DFT results

According to LDA, zirconium substituting for niobium (ZrNb) (site 3 of 3) in C2 Nb1 Si1 (P3m1) (1 in 9) has a density of states within about 0.4 eV of the Fermi energy of 0.355 states/eV per atom.

According to r2SCAN, As1 Ga5 N2 P2 (R3m) has a density of states within about 0.4 eV of the Fermi energy of 0.051 states/eV per atom.

At the PBE level, Cs2 F6 Ge1(110) (Fm-3m) (6.5 Å film) shows an EA of 1.97 eV.

At the SevenNet-l3i5 (machine-learned potential) level, Ge2 Hf1 Si2 Ti1(100) (C2) (6.6 Å film) shows a surface formation energy of 1.35 J m⁻².

At the PET-MAD-S 1.6 (machine-learned potential) level, Al3 Co1 Ni2 (P-3m1) shows a V/N of 11.6 Å³/atom.

At the PBE level, a neutral carbon vacancy (VC) (next to 2 Nb and 2 Si) in C3 Nb1 Si2 (I-4m2) (30-atom cell) (remark: doubtful) shows a density of states within about 0.4 eV of the Fermi energy of 0.301 states/eV per atom.

At the SCAN level, α-quartz SiO2 (P3121) shows a computed minimum direct energy gap of 6.594 eV. Experimentally, SiO2 (P42/mnm) has an optical gap of 8.75 eV (single crystal, 290 K, optical absorption threshold).

According to LDA, Al1 Cd2 Ga1 S14 Y6 (P3) has a V/N of 19.8 Å³/atom.